Calculated properties

* NiPtAg<sub>4</sub>Cu<sub>10</sub> (space group Pm, no. 6): HSE06 hybrid DFT computed band-gap energy 0.00 eV
* V<sub>2</sub>Mn<sub>2</sub>FeAl (space group Cmcm, no. 63), in the unit cell of Nb<sub>2</sub>Mn<sub>2</sub>FeAl: DFT (PBEsol) (remark: doubtful) computed band-gap energy 0.00 eV
* Ta6W5Mo (space group Immm): r2SCAN meta-GGA computed band-gap energy 0.00 eV
* MgCd<sub>3</sub>Hf<sub>4</sub>N<sub>8</sub> (space group C2, no. 5), in the unit cell of MgZn<sub>3</sub>Hf<sub>4</sub>N<sub>8</sub>: r2SCAN meta-GGA (remark: doubtful: two programs disagree under PBEsol) computed band-gap energy 2.43 eV
* perfluoronaphthalene (C<sub>10</sub>F<sub>8</sub>), pressure: 0.5 GPa: r2SCAN+D4 computed band-gap energy 3.23 eV
* CH3GeNO (space group Pnma), at 6 GPa: TASK computed band-gap energy 6.42 eV
* AlBi₃Mo₄N₁₂ (space group C2, monoclinic): HSE06 hybrid DFT computed band-gap energy 1.49 eV
* VPt<sub>3</sub>Se<sub>6</sub>Te<sub>2</sub> (space group P3m1, no. 156), -2% uniaxial deformation along [11-20]: HSE06+D3(BJ) computed band-gap energy 0.00 eV
* fcc Ar (space group Fm-3m): mBEEF computed band-gap energy 9.07 eV [expt.: band gap 14.2 eV (exciton series limit in absorption and reflection)]
* FeCoMn (space group Pnma, no. 62), +2% uniaxial deformation along [010]: TM computed band-gap energy 0.00 eV
* MgNbFeAl (space group F-43m, no. 216): PBE0 computed band-gap energy 1.69 eV
* La<sub>3</sub>Pt<sub>2</sub>N<sub>3</sub>P<sub>2</sub> (space group I4/mmm, no. 139): vdW-DF2 computed band-gap energy 0.00 eV